Calculated properties

- AlAs6In5 (Pm), V(As)^0 center (site 3 of 6), supercell of 24 atoms: r2SCAN+D3(BJ)-ATM (remark: doubtful) net spin moment of the cell 0.419 μB, largest spin moment on one atom 0.048 μB
- Cu2ZnSnS4 (I-4), Si substituting for S, 1 in 16: DFT (LDA) (remark: doubtful: it includes the strain energy of another functional's geometry) substitution energy 2.71 eV
- BaIn4Ir (Pmma): DFT-HSE06 density of states within about 0.4 eV of the Fermi level 0.276 states/eV per atom
- chalcopyrite silver gallium selenide (I-42d), Rh(Ag) center, substituted fraction x = 1/8: DFT-HSE06 calculated widest gap near the Fermi level 0.824 eV, calculated gap between filled and empty levels 0.824 eV, net spin moment of the cell 0.001 μB, largest spin moment on one atom 0.001 μB; vs measured: undoped AgGaSe2 (I-42d): band gap = 1.76 eV (single crystal, 295 K, optical absorption edge)
- Ag2MnCr2S6 (C2/m): PBEsol+SOC largest spin moment on one atom 3.061 μB, largest orbital moment on one atom, in size 0.026 μB
- Ta6CuPd3 (Amm2): PET-MAD-S 1.6 (machine-learned potential) bulk modulus 176 GPa
- hexagonal GaInO3, Al(Ga) center, 25% Al doping: DFT-HSE06 lattice constant a 3.301 Å, lattice constant c 11.99 Å, mean distance from the doped site to its 5 nearest neighbours 1.889 Å, change in volume per atom -1.394 %
- AlCo2Fe (Fm-3m), Ge(Co) center, substituted fraction x = 1/16: DFT-r2SCAN lattice constant a 5.697 Å, mean distance from the doped site to its 8 nearest neighbours 2.538 Å, change in volume per atom 2.019 %
- Ba2O6TiZr (Fm-3m), La(Zr) center, substituted fraction x = 1/4: N12 largest spin moment on one atom 0.092 μB
- Al6NiRh3 (P3m1), (11-20) face, thickness t = 8.2 Å: DFT-r2SCAN mean distance to the nearest neighbour 2.478 Å, distance between the film's outermost nuclei 6.222 Å, shortest distance between two atoms 2.414 Å
- Al2Ir2La (P4/nmm), (100) face, thickness t = 6.4 Å: MS-B86bl work function 3.88 eV
- CdSnO3 (R3c): AM05 calculated band gap 0.82 eV; vs measured: CdSnO3 (perovskite): band gap = 3.0 eV